First-principles data

Formula	Symmetry	System	experiment	Theory	Remark	Result
Mn1 Pt3	-	(111) thin film, ~9 Å thick, outermost Mn replaced by Nb	-	DFT-PBE	-	spin polarisation near the Fermi level 26.63 %; largest spin moment on one atom 3.798 μB
NiAs-type chromium monoantimonide(10-10)	P63/mmc, #194	6.7 Å thick	-	DFT (LDA)	-	spin polarisation near the Fermi level 35.30 %; largest spin moment on one atom 2.573 μB
CsCl-type CoTi(110)	-	12.7 Å thick	-	DFT-PBE	-	spin polarisation near the Fermi level 32.94 %
tetragonal Co6 Nb1 Ta1	P4/mmm, #123	Cu substituting for Co (next to 8 Co and 4 Ta), Cu doping level: 16.7%	-	DFT-PBE	doubtful	spin polarisation near the Fermi level -19.55 %
monoclinic Cl3 I3 Ti2	Pm, #6	-	-	PBE+D2	doubtful	spin polarisation near the Fermi level 16.59 %
cubic Co1 Mo1 Si1	F-43m, #216	-	-	DFT-PBE	doubtful	spin polarisation near the Fermi level 53.21 %
MgCu2O3	Pmmn	(010) surface, 19.0 Å film	-	DFT-PBE	doubtful	spin polarisation near the Fermi level -6.86 %
L10 FeNi	P4/mmm, #123	-	FeNi (alloy, Fm-3m): ordered moment 2.6 μB (for Fe, neutron diffuse scattering)	DFT-PBEsol	-	spin polarisation near the Fermi level -37.17 %; largest spin moment on one atom 2.625 μB
MnNiAs	F-43m	(110) surface, 10.0 Å film	-	DFT (LDA)	doubtful: the average over energy may be far from the value at the Fermi level itself, and can even change the other way	spin polarisation near the Fermi level 65.03 %
tetragonal Cr2 Cu1 Se4	I41/amd, #141	-	Cr2 Cu1 Se4 (Fd-3m): ordered moment 2.81 μB (for Cr, neutron diffraction)	DFT-PBEsol	-	spin polarisation near the Fermi level 66.54 %; largest spin moment on one atom 2.753 μB
MgCuZn4O6	P3m1	Al substituting for Zn (site 4 of 4), 25% Al	-	DFT-PBE	-	spin polarisation near the Fermi level -21.11 %; net spin moment of the cell 0.187 μB; largest spin moment on one atom 0.141 μB
Heusler TiCo2Sn	Fm-3m, #225	Ni substituting for Co, Ni doping level: 6.25%	-	DFT-PBEsol	doubtful: the average over energy may be far from the value at the Fermi level itself, and can even change the other way	spin polarisation near the Fermi level -0.29 %
Al	-	(10-10) film, about 7 Å thick, with Ru for the outermost Al	-	RPBE	-	spin polarisation near the Fermi level -10.03 %; largest spin moment on one atom 0.187 μB
elemental chromium (Cr)	-	(001) thin film, ~10 Å thick, outermost Cr replaced by Ni	-	DFT-PBE	doubtful	spin polarisation near the Fermi level 24.88 %
L21 Co2FeAl	-	-	-	DFT-PBEsol	doubtful: the average over energy may be far from the value at the Fermi level itself, and can even change the other way	spin polarisation near the Fermi level -4.12 %
tetragonal Ce1 O1 P1 Ru1(100)	P4/nmm, #129	4.0 Å thick	-	DFT-PBE	-	spin polarisation near the Fermi level 57.55 %; largest spin moment on one atom 0.551 μB
tetragonal Hf1 O6 Pb2 Ru1	P4/mmm, #123	-	-	DFT-PBE	-	spin polarisation near the Fermi level -45.36 %
CoFe	-	(100) film, about 8 Å thick, with Mn for the outermost Fe	-	DFT-PBE	doubtful	spin polarisation near the Fermi level -54.53 %
rhombohedral Co6 Ir1	R-3, #148	-	-	DFT-PBEsol	-	spin polarisation near the Fermi level -27.62 %; largest spin moment on one atom 1.502 μB
tetragonal nickelous oxide (NiO)	I4/mmm, #139	ε_biaxial = +2.4%, strain plane (001)	unstrained NiO (Fm-3m): ordered moment 1.77 μB (for Ni)	DFT-PBE	not the ground state	spin polarisation near the Fermi level -16.91 %; largest spin moment on one atom 1.451 μB
CrMnSb2	Pnnm	V substituting for Cr, 12.5% V	-	DFT-PBEsol	doubtful: the average over energy may be far from the value at the Fermi level itself, and can even change the other way	spin polarisation near the Fermi level -4.48 %
cubic Fe1 Ir3	Pm-3m, #221	neutral N interstitial, calculated in a cell of 32 atoms	-	DFT-PBEsol	-	spin polarisation near the Fermi level 2.96 %
Co1 Cr1	-	(110) thin film, thickness ≈ 9 Å, indexed as {100} in the underlying cubic cell, Nb substituted for the outermost Cr	-	DFT-PBE	doubtful	spin polarisation near the Fermi level 12.58 %
ThCo2Si2	I4/mmm	Al substituting for Si, 1 in 10	-	DFT-PBEsol	doubtful: the average over energy may be far from the value at the Fermi level itself, and can even change the other way	spin polarisation near the Fermi level 16.03 %
Fe	Im-3m	(001) surface, 13.8 Å film	-	DFT (LDA)	doubtful	spin polarisation near the Fermi level 3.27 %
TiCrC2	R-3m	Hf substituting for Ti, 1 in 7	-	DFT-r2SCAN	-	spin polarisation near the Fermi level 66.34 %; net spin moment of the cell 12.57 μB; largest spin moment on one atom 1.813 μB
CrAl5	P6322	Fe substituting for Cr, 1 in 6	-	DFT-PBE	doubtful: the run may have ended in a false, metastable or unconverged electronic or spin state	spin polarisation near the Fermi level 0.21 %
trigonal Fe3 S1 Se2	P3m1, #156	free-standing 2D crystal, thickness 1 layer	-	DFT (LDA)	doubtful: differences from other cells or methods may come from unequal k-meshes, smearings or other settings	spin polarisation near the Fermi level 11.58 %
tetragonal La1 Li1 O4 V1(100)	P4/nmm, #129	7.6 Å thick	-	DFT-r2SCAN	doubtful: differences from other cells or methods may come from unequal k-meshes, smearings or other settings	spin polarisation near the Fermi level 100 %
Ce2O3	P-3m1	-	-	DFT-PBEsol	-	spin polarisation near the Fermi level 94.34 %; largest spin moment on one atom 0.888 μB
L12 Ni3Fe(111)	Pm-3m, #221	4.1 Å thick	-	DFT-PBE	-	spin polarisation near the Fermi level -66.61 %; largest spin moment on one atom 2.932 μB
S2 Se2 Sn1 V1	-	free-standing 2D crystal	-	DFT-PBEsol	-	spin polarisation near the Fermi level 33.54 %; largest spin moment on one atom 0.567 μB